Simulation summary

Formula; Symmetry; Functional; Result; experimental value
triclinic HgFeF6; P-1; r2SCAN; "density ρ 5.51 g/cm3; decomposition energy (negative if stable) -20 meV atom⁻¹; atomisation energy per atom 3.30 eV atom⁻¹"; -
tetragonal BaYMn2O5; P4/mmm; PBE; magnetic moment 0.00 Bohr magnetons per atom; BaYMn2O5 (P4/nmm): saturation moment per atom 0.1056 μB (powder, magnetization)
monoclinic HgAu2SeS; Cm; r2SCAN+rVV10; "density ρ 9.71 g/cm3; decomposition energy (negative if stable) 17 meV atom⁻¹; atomisation energy per atom 2.95 eV atom⁻¹"; -
monoclinic La2Ac2N2Te3; C2/m; r2SCANh; "calculated Eg^dir 2.10 eV; density ρ 6.90 g/cm3"; -